First-principles data

HSE06 with spin-orbit coupling predicts that karrooite (magnesium dititanate) (on the r2SCAN structure) has a calculated band gap of 4.48 eV. In experiments on it, the band gap is 3.4 eV (pseudobrookite).
rev-vdW-DF2 predicts that tetragonal CsAuCl$_{3}$ perovskite has a volume of 29.7 Å³/atom. In experiments on it, the volume is 30.49 Å³/atom (diffraction).
revPBE+D3 predicts that TlAgTe2 in I-4m2 has an energy of formation of 0.01 eV/atom. In the lab, it shows a formation enthalpy of -71.51 kJ/mol, or -0.1853 eV/atom (298 K, EMF).
PBE+D3 gives CoPS3 in C2/m an energy of formation of -0.29 eV/atom.
PBE+U gives wulfenite (lead(II) molybdate) an electronic permittivity of 5.07.
HSEsol gives ZrSeS in #156 a calculated least direct gap of 1.98 eV.
BLYP predicts that β-cadmium tellurite has a volume of 16.9 Å³/atom. As measured, it has a volume of 14.95 Å³/atom (293 K, diffraction).
optB88-vdW predicts that tetragonal BiOI in P4/nmm has a lattice constant a of 4.030 Å and a lattice constant c of 9.314 Å. Experimentally, it has a = 3.994, c = 9.149 Å (PbFCl type, 298 K).